{"compound": "TlMgCl3", "space_group": "Pnma", "method": "r2SCAN", "cell volume per atom [Å3/atom]": 25.0}
{"compound": "MnSb2F12", "space_group": "P-1", "method": "PBE", "cell volume per atom [Å3/atom]": 16.9, "experiment": "volume 14.37 Å³/atom (diffraction)"}
{"compound": "CaNi2Sn2", "space_group": "P4/nmm", "method": "r2SCAN", "cell volume per atom [Å3/atom]": 19.7}
{"compound": "ordered Ba0.5Sr0.5HfO3", "space_group": "I-42m", "method": "PBE", "cell volume per atom [Å3/atom]": 14.4}
{"compound": "wurtzite BeSe", "space_group": "P63mc", "method": "HSEsol", "cell volume per atom [Å3/atom]": 16.8}
{"compound": "O3 Pb1 Si1", "space_group": "P21/c", "method": "PBE", "cell volume per atom [Å3/atom]": 17.0, "experiment": "O3 Pb1 Si1 (P2/c): volume 14.93 Å³/atom (diffraction)"}
{"compound": "Au9 Ir3 Li4", "space_group": "I4/mmm", "method": "r2SCAN", "cell volume per atom [Å3/atom]": 15.8}
{"compound": "PdIrF6", "space_group": "R-3", "method": "r2SCAN", "cell volume per atom [Å3/atom]": 13.2}
{"compound": "K1 Mn1 O4", "space_group": "Pnma", "system": "no spin", "method": "r2SCAN+U", "cell volume per atom [Å3/atom]": 15.7, "experiment": "K1 Mn1 O4 (Pnma): volume 16.20 Å³/atom (diffraction)"}
{"compound": "Cu4 Ga6 Zn3", "space_group": "R3", "system": "no spin", "method": "r2SCAN", "cell volume per atom [Å3/atom]": 14.7}
{"compound": "S4 Sn1 Ti3 V2", "space_group": "P-6m2", "method": "PBE", "cell volume per atom [Å3/atom]": 15.5}
{"compound": "Sn4SF6", "space_group": "R3", "method": "rev-vdW-DF2", "cell volume per atom [Å3/atom]": 19.5}
{"compound": "Ba1 O1 Se2 Si1", "space_group": "P212121", "method": "PBE", "cell volume per atom [Å3/atom]": 26.3}
{"compound": "Cr1 La3 N3", "space_group": "P63/m", "method": "r2SCAN", "cell volume per atom [Å3/atom]": 18.4}
{"compound": "Cl6 Co1 Na1 Tl2", "space_group": "Fm-3m", "system": "no spin", "method": "r2SCAN+rVV10", "cell volume per atom [Å3/atom]": 23.6}
{"compound": "Cu2ZnGeTe4", "space_group": "I-4", "method": "r2SCAN+rVV10", "cell volume per atom [Å3/atom]": 26.8}
{"compound": "Ba6 Cr5 O16 Si1", "space_group": "R32", "method": "r2SCAN+U", "cell volume per atom [Å3/atom]": 14.5}
{"compound": "C2 Na2 Pd1", "space_group": "Pnnm", "method": "r2SCAN", "cell volume per atom [Å3/atom]": 18.2}
{"compound": "B1 F7 Na1 Sb1", "space_group": "Pmn21", "method": "PBE", "cell volume per atom [Å3/atom]": 19.5}
{"compound": "Sm2MgSi2", "space_group": "P4/mbm", "method": "PBE", "cell volume per atom [Å3/atom]": 22.9}
{"compound": "Br1 F5 Mo2", "space_group": "I41md", "method": "r2SCAN+U", "cell volume per atom [Å3/atom]": 22.8}
{"compound": "Au1 S2 Tl1", "space_group": "P21/c", "method": "r2SCAN", "cell volume per atom [Å3/atom]": 25.7}
{"compound": "Be4 Ni1 Ti1", "space_group": "Cmmm", "method": "r2SCAN", "cell volume per atom [Å3/atom]": 9.8}
{"compound": "Hg1 Ho3", "space_group": "Pnma", "method": "PBE", "cell volume per atom [Å3/atom]": 29.0}
{"compound": "Nb1 Si1 Ta1", "space_group": "Fmmm", "method": "r2SCAN", "cell volume per atom [Å3/atom]": 16.1}
{"compound": "Br1 H2 Na3 O2", "space_group": "P21/m", "method": "PBE", "cell volume per atom [Å3/atom]": 20.2}
{"compound": "Li1 S4 Sr1 V1", "space_group": "I-4", "method": "PBE", "cell volume per atom [Å3/atom]": 24.0}
{"compound": "Fe2 Na1 O6 Sr1", "space_group": "Fm-3m", "method": "r2SCAN", "cell volume per atom [Å3/atom]": 10.7}
{"compound": "Ba1 Pb3", "space_group": "P63/mmc", "method": "r2SCAN", "cell volume per atom [Å3/atom]": 34.5}
{"compound": "Ni6 O11 Rb1", "space_group": "P31m", "method": "r2SCAN+rVV10", "cell volume per atom [Å3/atom]": 12.2}
{"compound": "NpBi", "space_group": "Fm-3m", "method": "PBE", "cell volume per atom [Å3/atom]": 33.2}
{"compound": "Li1 Mg1 Mn2 S4", "space_group": "I-4", "method": "r2SCAN", "cell volume per atom [Å3/atom]": 21.3}